Calculated properties

We ran rVV10 on ZrPdS4 in P2/m and found that its average distance from the Zr site to its 6 nearest neighbors is 2.583 angstrom. We ran DFT (PBE) on ordered Mg<sub>0.5</sub>Zn<sub>0.5</sub>O in P3m1 (+3% biaxial strain in the (0001) plane, other dimensions held) and found that its elastic strain energy is 18.33 meV per atom and its ⟨σ<sub>∥</sub>⟩ (tension positive) is 7.672 GPa. When NbRuO4 in Cmmm (+1% biaxial strain in the (010) plane) is calculated with DFT (PBE), the near-Fermi-level density of states (DOS, window half-width ≈ 0.2 eV) is 0.685 states/eV per atom. When ordered Hf<sub>0.5</sub>Zr<sub>0.5</sub>S<sub>2</sub> in C2/m (-0.5% biaxial strain in the (100) plane) is calculated with PBE+D3(BJ), the volume is 21.5 Å^3/atom. We ran rev-vdW-DF2 on Cd5SeTe4 in I4/mmm and found that its bulk modulus B<sub>0</sub> is 51 GPa. When Ga2AlAs3 in I-4m2 (+3% biaxial strain in the (001) plane, other dimensions held) is calculated with DFT (PBE), the nearest-neighbor distance averaged over all atoms is 2.534 angstrom, the minimum first-shell distance around As is 2.529 angstrom and the maximum first-shell As–neighbour separation r<sub>max</sub> is 2.543 angstrom. When YMnNi in Pnma is calculated with DFT (PBE), the magnetization M is 1.23 μB per atom. When a freestanding sheet of ordered PbS<sub>0.5</sub>Se<sub>0.5</sub> is calculated with LAK, the calculated min. direct gap is 2.152 eV. When Ga4TeSeS2 in Ama2 is calculated with MACE-MPA-0 (machine-learned potential), the volume is 24.6 Å^3/atom. We ran PET-MAD-S 1.6 (machine-learned potential) on GeSi2O6 in C2 (+4.5% shear strain between [100] and [010]) and found that its elastic strain energy is 2.455 meV per atom and its tangential stress is 1.323 GPa. When VMoO<sub>5</sub> in P4/n (+2.4% shear strain between [001] and [110]) is calculated with DFT-LDA, the near-Fermi-level density of states (DOS, window half-width ≈ 0.4 eV) is 0.234 states/eV per atom, the spin polarization near the Fermi level is 24.83 % and the largest on-site spin moment is 0.602 μB. Measurements on unstrained VMoO5 (P4/n) find an ordered moment of 0.41 μB (for V, 2 K, neutron powder diffraction). We ran DFT (PBEsol) on Ba2OsGaO6 in Fm-3m (on the lattice of Sr2OsGaO6) and found that its near-Fermi-level density of states (DOS, window half-width ≈ 0.2 eV) is 0.230 states/eV per atom, its spin polarization near the Fermi level is 24.37 % and its largest on-site spin moment is 1.141 μB. We ran DFT (PBEsol) on TaMoN<sub>2</sub> in P3m1 and found that its enthalpy of formation is -0.86 eV per atom. We ran DFT (PBEsol) on O3-NaNiO<sub>2</sub> in R-3m and found that its near-Fermi-level density of states (DOS, window half-width ≈ 0.2 eV) is 0.548 states/eV per atom, its ⟨v<sub>F</sub>⟩ is 1.363 10⁵ m/s, its spin polarization near the Fermi level is 99.53 % and its largest on-site spin moment is 0.725 μB. In experiments on NaNiO2 (monoclinic Jahn-Teller distorted layered structure, C2/m), the ordered moment is 1 μB (powder, for Ni, neutron diffraction). When sinoite (Si<sub>2</sub>N<sub>2</sub>O) is calculated with PBE0@PBE, the calculated VBM–CBM gap is 7.14 eV. When NdRh3C in Pm-3m (+1.5% biaxial strain in the (001) plane) is calculated with revPBE (remark: doubtful), the near-Fermi-level density of states (DOS, window half-width ≈ 0.2 eV) is 0.187 states/eV per atom.